DFT results

Formula & Symmetry & System & Functional & Remark & Bulk modulus [GPa] & experiment \\
\hline
monoclinic Ca2ZrTeO6 & C2/m, monoclinic & - & SevenNet-l3i5 (machine-learned potential) & - & 137 & - \\
tetragonal zirconium nickel silicide ZrNiSi2 & P4/mmm, tetragonal & - & MACE-MPA-0 (machine-learned potential) & - & 162 & - \\
trigonal vanadium tantalum nitride VTaN2 & P-3m1, trigonal & - & MACE-MPA-0 (machine-learned potential) & - & 273 & - \\
trigonal InBSb2 & P3m1, trigonal & - & PET-OMat-S (machine-learned potential) & - & 45 & - \\
BaTiO3 & Pm-3m & on the lattice of PbTiO3 & PBEsol & - & 213 & unstrained BaTiO3 (cubic perovskite, Pm-3m): bulk modulus = 200 GPa \\
orthorhombic intermetallic ReFeNi2 & Pmmm, orthorhombic & - & MACE-MPA-0 (machine-learned potential) & not the ground state & 222 & - \\
orthorhombic In3PAs2 & Imm2, orthorhombic & - & PET-OMAD-S (machine-learned potential) & - & 56 & - \\
rhombohedral copper indium telluride CuInTe2 & R-3m, rhombohedral & - & PET-OMat-S (machine-learned potential) & - & 57 & CuInTe2 (I-42d): bulk modulus = 45.4 GPa \\
Cd4SSe2Te & Pm & - & PET-MAD-S 1.6 (machine-learned potential) & - & 47 & - \\
Mg2TiSnO6 & R3 & - & rigid-ion Morse (force field) & - & 156 & - \\
CsCl-type InRh & Pm-3m, cubic & - & PET-MAD-S 1.6 (machine-learned potential) & - & 141 & - \\
rhombohedral Mg2Cd2SeTe3 & R3m, rhombohedral & - & PBE & - & 37 & - \\
rhombohedral intermetallic Zr3Mo3Bi2 & R32, rhombohedral & - & PET-MAD-S 1.6 (machine-learned potential) & - & 147 & - \\
Al4PAs3 & P3m1 & - & PBE & - & 71 & - \\
hexagonal intermetallic WRu & P-6m2, hexagonal & - & vdW-DF-C09 & - & 331 & - \\
MgPd & Pm-3m & on the lattice of MgAg & PBEsol & - & 55 & - \\
rock-salt InN & Fm-3m, cubic & - & PBEsol & - & 179 & bulk modulus = 170 GPa (rocksalt) \\
cubic intermetallic Mg2Pb & Fm-3m, cubic & - & WC & - & 40 & bulk modulus = 38.6 GPa (Voigt average from measured stiffnesses) \\
rhombohedral CaZrNP & R3m, rhombohedral & - & PET-OMAD-S (machine-learned potential) & - & 117 & - \\
cubic Fe & Fm-3m, cubic & - & PET-OMat-S (machine-learned potential) & - & 107 & Fe (Im-3m): bulk modulus = 160 GPa (approximate value) \\
rhombohedral magnesium lead tin oxide MgPbSn2O6 & R3, rhombohedral & - & MACE-MPA-0 (machine-learned potential) & - & 108 & - \\
bcc W & - & - & optB86b-vdW & - & 322 & bulk modulus = 323 GPa \\
monoclinic intermetallic Au7Cu & C2/m, monoclinic & - & EAM (force field) & - & 179 & - \\
Janus SnSSe & P3m1 & - & PBE+D3(BJ) & - & 35 & - \\